Computed values

[r2SCAN+rVV10] O2SrTa (C2/m) (remark: doubtful: it includes the strain energy of another functional's geometry): formation energy from the elements = -2.05 eV per atom
[r²SCAN] HfMo2V8W (P3m1), at p = 2.5 GPa: volume per atom = 14.4 Å³/atom
[LDA] AgAlS2 (silver aluminium sulfide) (R-3m): theoretical lowest direct bandgap = 2.010 eV; vs observed: AgAlS2 (I-42d): band gap = 3.13 eV (single crystal, room-temperature gap)
[GGA-PBEsol] HgMg3S4 (R3m): bulk modulus B = 59 GPa
[TM] TiNb2MoS8 (Imm2), at 1.5 GPa: theoretical E_gap = 0.00 eV
[HSEsol] AgCr3Se8 (C2/m), magnetic moments reversed on every other (010) plane: theoretical E_gap = 0.00 eV
[GGA-PBEsol] MnFe2 (Fmmm), -0.8% biaxial strain in the (001) plane: distance from Mn to its farthest first-shell neighbor = 2.415 Å, out-of-plane strain ε⊥ for the (001) orientation = 0.561 %
[r²SCAN] B2DyFe3 (P6/mmm), +2.25% shear deformation between [11-20] and [0001] (remark: doubtful: a reported test of magnetic order or of stability may not show what is said of it): magnetization M = 1.52 μ_B/atom
[GGA-PBEsol] CoIrLaSi2 (I-4m2): formation energy from the elements = -0.93 eV per atom
[HSE] LaAgSb (P63/mmc): formation energy from the elements = -0.95 eV per atom
[N12] BaCF (C2/m): formation energy from the elements = -1.93 eV per atom
[GGA-PBEsol] AlCa2Zn7 (P-4m2): mean density of states in a window of roughly ±0.2 eV centred on EF = 0.458 states/eV per atom